Calculated properties

Formula  Symmetry  System  Method  Volume [Å³ per atom]  measured
Ni3Fe  C2/m, No. 12  biaxial ε∥ = -0.5%, (001) plane  revPBE  11.3  unstrained Ni3Fe (Pm-3m): volume 11.14 Å³/atom (diffraction)
SnNb2S6  P-3m1, No. 164  -  r²SCAN+rVV10  20.7  -
Co5Pd3Pb2Ge2  Pmm2, No. 25  4.5 GPa  PET-OMat-S (machine-learned potential)  14.2  -
Ge2SbScS5  P3m1, No. 156  -  LDA  20.0  -
CuAgIn5Sn  P4mm, No. 99  1.5 GPa  SevenNet-0 (machine-learned potential)  23.0  -
LaPd2Sb2  P4/nmm, No. 129  biaxial ε∥ = -0.5%, (100) plane  MACE-MPA-0 (machine-learned potential)  23.2  -
AlB3N3P  Imm2  at 1.5 GPa  rev-vdW-DF2  11.0  -
SbNi3  Pmmn, No. 59  -  MACE-MPA-0 (machine-learned potential)  12.9  volume 13.02 Å³/atom (diffraction)